DFT results

Within HISS, the Sc<sub>6</sub>In<sub>2</sub>N (111) surface (Fm-3m, #225) (t<sub>film</sub> = 20.6 Å) is found to have an electron work function of 4.02 eV.

KH (Fm-3m) was studied in CHGNet 0.3.0 (machine-learned potential), where its V/N equals 23.9 Å³ per atom. In experiments on it, the volume is 23.15 Å³/atom (diffraction).